{"formula": "RuBiO3", "sg": "Pm-3m", "xc": "DFT-PBEsol", "V/N [Å³ per atom]": 12.1}
{"formula": "In2NiAg2Cu7", "sg": "Pmm2", "xc": "MACE-MPA-0 (machine-learned potential)", "lowest zone-center optical phonon frequency (negative if imaginary) [1/cm]": 57.78}
{"formula": "AlBNP", "sg": "P-6m2", "case": "lattice fixed to that of AlBNAs", "xc": "DFT-HSE06", "calculated minimum direct band gap [eV]": 0.862}
{"formula": "ordered In0.75Ga0.25P", "sg": "R3m", "case": "+2% [0001] uniaxial strain", "xc": "GFN1-xTB (tight binding)", "V/N [Å³ per atom]": 25.5}
{"formula": "ordered Ge0.5Si0.5O2", "sg": "Cc", "xc": "DFT (LDA)", "calculated band gap [eV]": 4.35}
{"formula": "γ-trilithium vanadate", "case": "uniaxially strained by +3% along [001], zero transverse strain", "xc": "DFT-PBEsol", "E_strained − E_unstrained [meV per atom]": 1.923, "uniaxial stress (+ tensile, − compressive) [GPa]": 2.423}
{"formula": "Ba2PtAuAs2", "sg": "P-6m2", "case": "-0.75% biaxial strain in the (11-20) plane", "xc": "DFT-PBE", "calculated band gap [eV]": 0.00}
{"formula": "CoFe", "sg": "Cmmm", "case": "-1% [001] uniaxial strain", "xc": "PET-OMat-S (machine-learned potential)", "V/N [Å³ per atom]": 11.3, "measured": "unstrained CoFe (Pm-3m): volume = 11.66 Å³/atom (diffraction)"}
{"formula": "MgZnTe2", "sg": "P3m1", "xc": "DFT-PBEsol", "remark": "without LO-TO splitting", "highest phonon wavenumber at q = 0 (without LO–TO splitting) [1/cm]": 263}
{"formula": "rutile-type zirconium oxide", "sg": "P4_2/mnm", "xc": "HSE06@PBE", "calculated band gap [eV]": 5.61, "measured": "ZrO2 (phase not stated): band gap = 5.8 eV"}
{"formula": "corundum-type dititanium trioxide", "xc": "DFT-PBEsol", "V/N [Å³ per atom]": 10.2, "measured": "volume = 10.44 Å³/atom (diffraction)"}
{"formula": "GaSb (gallium(III) antimonide)", "xc": "DFT (LDA)", "a-axis length [Å]": 6.059, "crystallographic density Dx [g/cm^3]": 5.717, "average nearest-neighbour interatomic distance [Å]": 2.624, "measured": "a = 6.09 Å (cubic, single crystal), density = 5.6137 g/cm³ (single crystal, 298 K)"}
{"formula": "Sr3Ti2SnO9", "sg": "P4/mmm", "case": "(001)-plane biaxial strain: +4.5%", "xc": "DFT-PBE", "εzz (z normal to the (001) plane) [%]": -2.299}
{"formula": "LiCH3O3", "sg": "Pna21", "case": "-1.5% biaxial strain in the (001) plane, other dimensions held", "xc": "HSE06@PBE", "calculated minimum direct band gap [eV]": 7.239}
{"formula": "ordered Si0.5Ge0.25Sn0.25", "sg": "P-4m2", "case": "(001)-plane biaxial strain: -2%", "xc": "revPBE", "E_strained − E_unstrained [meV per atom]": 7.510, "avg. in-plane stress (+ = tension) [GPa]": -2.416}
{"formula": "TmNiPb", "sg": "Pnma", "xc": "DFT-PBE", "formation energy from the elements [eV/atom]": -0.40}
{"formula": "Sc4Te3", "sg": "R-3m", "xc": "DFT-PBE", "V/N [Å³ per atom]": 26.2}
{"formula": "chalcopyrite CuInSe2", "sg": "I-42d", "case": "at 0.5 GPa", "xc": "DFT-PBE", "a-axis length [Å]": 5.850, "lattice constant c [Å]": 11.78, "crystallographic density Dx [g/cm^3]": 5.542, "average nearest-neighbour interatomic distance [Å]": 2.490, "minimum first-shell coordination distance d_min of Se [Å]": 2.436, "maximum first-shell Se–neighbour separation r_max [Å]": 2.651, "measured": "CuInSe2 (I-42d) at ambient pressure: density = 5.65 g/cm³ (298 K); CuInSe2 (chalcopyrite, I-42d) at ambient pressure: a = 5.784, c = 11.614 Å (300 K, slightly In-rich, X-ray powder diffraction)"}
{"formula": "WSSe", "sg": "P-3m1", "case": "-1.2% [1-100] uniaxial strain", "xc": "PBE+D3(BJ)", "V/N [Å³ per atom]": 18.4}
{"formula": "CePtIn", "sg": "P-62m", "case": "(0001)-plane biaxial strain: +1%", "xc": "RPBE+SOC", "N(E) within ~0.2 eV of EF [states/eV per atom]": 1.671}
{"formula": "Ni2SiAs", "sg": "Pmn2_1", "case": "lattice fixed to that of Ni2GaAs", "xc": "DFT-PBE", "average nearest-neighbour interatomic distance [Å]": 2.361, "mean distance d_avg of the 8 nearest atoms from the Si site [Å]": 2.513}
{"formula": "WTiSe3Te", "case": "sheet", "xc": "DFT-r2SCAN", "remark": "doubtful", "E_vac − EF [eV]": 5.64}
{"formula": "Na2FCl", "sg": "R-3m", "xc": "HSE06@PBE", "calculated band gap [eV]": 5.63}
{"formula": "Ge", "case": "sheet", "xc": "PBE+D3(BJ)", "remark": "without LO-TO splitting", "highest phonon wavenumber at q = 0 (without LO–TO splitting) [1/cm]": 327}
{"formula": "MnCoPt4Al2", "sg": "R-3m", "xc": "DFT (LDA)", "calculated band gap [eV]": 0.00}
{"formula": "WMoSe4", "sg": "P-6m2", "case": "-1% biaxial strain in the (0001) plane", "xc": "GFN1-xTB (tight binding)", "remark": "doubtful: it relaxed to a cell whose proportions differ from the given one's by over 8%", "calculated minimum direct band gap [eV]": 1.387, "measured": "unstrained WMoSe4 (alloy, P63/mmc): smallest direct gap = 1.56 eV (optical absorption at room temperature)"}
{"formula": "CaAl2ZrO6", "sg": "R32", "case": "under 1.5 GPa pressure", "xc": "DFT-PBEsol", "V/N [Å³ per atom]": 9.7}
{"formula": "Sb2Te", "sg": "P4/nmm", "xc": "PBE+D3(BJ)", "V/N [Å³ per atom]": 27.8}
{"formula": "CoPd3Ge2Si2", "sg": "Pm", "case": "under 9 GPa pressure", "xc": "rSCAN", "calculated band gap [eV]": 0.00}
{"formula": "Fe (elemental iron)", "sg": "Fm-3m", "xc": "DFT-r2SCAN", "remark": "doubtful", "V/N [Å³ per atom]": 9.9, "measured": "volume = 11.58 Å³/atom (diffraction)"}
{"formula": "LiTi2Te4", "sg": "Fd-3m", "xc": "DFT-PBEsol", "V/N [Å³ per atom]": 26.3}
{"formula": "Ga2AlPAs2", "sg": "Imm2", "case": "+2.4% [001] uniaxial strain", "xc": "GW (G0W0 from PBE)", "calculated minimum direct band gap [eV]": 1.784}